First-principles data

Calculations on ReSTe (space group P6̄m2, #187) with PBE+D3(BJ) yield a C33 of 68.93 GPa and a C44 of 26.06 GPa.
Calculations on LaCuZr₂O₆ (space group P4/mmm, #123) with PBE yield a C33 of 293.3 GPa, a C44 of 19.75 GPa, a Poisson's ratio from the Hill-averaged bulk and shear moduli of 0.367, a speed of sound (longitudinal, polycrystalline) of 6.225 km s⁻¹, an aggregate shear-wave velocity V_S of 2.849 km s⁻¹ and an elastic Debye temperature θ_D of 396.9 K.
Calculations on In₂CO (space group P6̄m2, #187) with PBEsol yield a C33 of 212.4 GPa, a C44 of 65.84 GPa, a Poisson's ratio from the Hill-averaged bulk and shear moduli of 0.343, a speed of sound (longitudinal, polycrystalline) of 5.092 km s⁻¹, an aggregate shear-wave velocity V_S of 2.489 km s⁻¹ and an elastic Debye temperature θ_D of 332.6 K.
With PBEsol, we obtain for Y₂InN₃ (space group P3̄m1, #164) (at 10 GPa) a C33 of 354.4 GPa and a C44 of 106.3 GPa.
With PBE, we obtain for Ga3PAs2 (space group P3m1) a C33 of 139.8 GPa, a C44 of 38.99 GPa, a Poisson's ratio from the Hill-averaged bulk and shear moduli of 0.226, a calculated Vickers hardness (empirical relation) of 6.623 GPa, a speed of sound (longitudinal, polycrystalline) of 5.111 km s⁻¹ and an aggregate shear-wave velocity V_S of 3.042 km s⁻¹.
Calculations on TaWRh₆ (space group P4/mmm, #123) with PBE yield a C33 of 441.8 GPa and a C44 of 194.3 GPa.
As measured, SiO2 (P42/mnm) has a C33 of 776 GPa (stishovite (rutile structure), 298 K), a C44 of 258 GPa (single crystal, Brillouin scattering), a Poisson's ratio of 0.217 (single crystal, Hill average of measured single-crystal constants), a longitudinal speed of sound of 11.92 km/s (stishovite, 300 K), a transverse speed of sound of 6.898 km/s (stishovite, 298 K, ultrasonic pulse) and a Debye temperature of 1217 K (stishovite, 298 K, from elastic constants, from room-temperature elastic moduli). Calculations on stishovite (silica) with PBE yield a C33 of 689.9 GPa, a C44 of 226.6 GPa, a Poisson's ratio from the Hill-averaged bulk and shear moduli of 0.202, a speed of sound (longitudinal, polycrystalline) of 11.37 km s⁻¹, an aggregate shear-wave velocity V_S of 6.948 km s⁻¹ and an elastic Debye temperature θ_D of 1139 K.
With PBE+D3(BJ), we obtain for AsSbSe3 (space group R3m) a C33 of 49.11 GPa, a C44 of 31.12 GPa and a Poisson's ratio from the Hill-averaged bulk and shear moduli of 0.229.
Calculations on CdZnS₂ (space group P3m1, #156) with PBEsol yield a C33 of 127.8 GPa and a C44 of 19.97 GPa.
Calculations on SiSn (space group P6̄m2, #187) with LDA yield a C33 of 152.4 GPa, a C44 of 32.19 GPa, a Poisson's ratio from the Hill-averaged bulk and shear moduli of 0.235, a calculated Vickers hardness (empirical relation) of 6.423 GPa, a speed of sound (longitudinal, polycrystalline) of 5.096 km s⁻¹ and an aggregate shear-wave velocity V_S of 3.001 km s⁻¹.
Calculations on Pb₂HfNbO₆ (space group P4/mmm, #123) with PBE yield a C33 of 294.4 GPa and a C44 of 31.52 GPa.
With PBEsol, we obtain for CdZn₂Te₃ (space group P3m1, #156) a C33 of 86.67 GPa, a C44 of 17.05 GPa, a Poisson's ratio from the Hill-averaged bulk and shear moduli of 0.319, a speed of sound (longitudinal, polycrystalline) of 3.565 km s⁻¹, an aggregate shear-wave velocity V_S of 1.840 km s⁻¹ and an elastic Debye temperature θ_D of 197.4 K.